CuInSnSe4 in Imma by MACE-MPA-0 (machine-learned potential) -> formation energy -0.39 eV per atom
Fe2CoMn3 in P2/m by DFT-HSE06 (remark: not the ground state; doubtful) -> near-Fermi-level density of states (DOS, window half-width ≈ 0.2 eV) 0.776 states/eV per atom
YCr2Si2 in No. 139, -2% (001) biaxial strain by TM -> net magnetization 0.00 Bohr magnetons per atom
Si2H2Cl4 in P21/c, at 4 GPa by HISS -> theoretical minimum vertical band gap 6.316 eV
hcp Cu, +3% (0001) biaxial strain by DFT-HSE06 -> theoretical VBM–CBM gap 0.00 eV [experimental value: unstrained Cu (Fm-3m): band gap 0 eV (a metal, no gap)]
MgMnSe2 in No. 115, at 1.5 GPa by TPSSh -> max. atomic spin moment m_s 4.415 μB
ScGaN2 in No. 166, using the InGaN2 cell parameters by DFT-r2SCAN (remark: without LO-TO splitting) -> highest Γ-point phonon frequency 611 cm^-1
La2Ru4GeSb3 in No. 115 by DFT (LDA) (remark: doubtful: it includes the strain energy of another functional's geometry) -> formation energy -0.48 eV per atom
Ag4SiGeS6 in No. 1, +2% uniaxial deformation along [100], cell otherwise fixed by DFT-HSE06 -> theoretical VBM–CBM gap 1.89 eV
B2 PdIn by PET-OMAD-S (machine-learned potential) -> atomic volume 17.1 A^3/atom
RbBrCl2 in No. 166, -2% (0001) biaxial strain by DFT (LDA) -> atomic volume 26.3 A^3/atom
MnAl3 in No. 136 by MN15-L -> theoretical VBM–CBM gap 0.00 eV [experimental value: MnAl3 (phase not stated): band gap 0 eV (metallic, no gap)]
Sr2CoPO6 in No. 225 by DFT (LDA) (remark: doubtful: it includes the strain energy of another functional's geometry) -> formation energy -2.52 eV per atom
Al5Sb3Se3 in Pmm2, +0.8% uniaxial strain along [010] by DFT-PBEsol -> electron band mass 0.20 m_0
NbW2B6 in No. 166 by rMS-RPBEl -> near-Fermi-level density of states (DOS, window half-width ≈ 0.2 eV) 0.318 states/eV per atom
CrGaB2O6 in No. 148, ε_[0001] = +1.5%, uniaxial by DFT-HSE06 -> net magnetization 0.30 Bohr magnetons per atom
C6H18Si2Te in No. 15 by PBE0 -> theoretical minimum vertical band gap 5.807 eV
Rb2KNaCu2Sb2 in No. 6, using the Rb2KNaCu2As2 cell parameters by DFT-HSE06 -> theoretical minimum vertical band gap 1.946 eV
CrPd2Zn6 in No. 12 by MS-PBEl -> net magnetization 0.45 Bohr magnetons per atom
RbMgInTe2 in Cmme by PET-MAD-S 1.6 (machine-learned potential) -> atomic volume 42.1 A^3/atom
HgZnTe2 in No. 186 by DFT-HSE06 -> theoretical VBM–CBM gap 0.60 eV
ScGe2SbTe5 in No. 156, at 3 GPa by DFT (LDA) (remark: doubtful: the gap is so narrow that the bands may be inverted) -> hole conductivity effective mass (directional harmonic mean) 0.086 m_0
MgIn2Se2Te2 in C2 by SCAN -> hole conductivity effective mass (directional harmonic mean) 0.303 m_0
CuCoNiSn2 in P3m1 by SG4 -> near-Fermi-level density of states (DOS, window half-width ≈ 0.2 eV) 0.555 states/eV per atom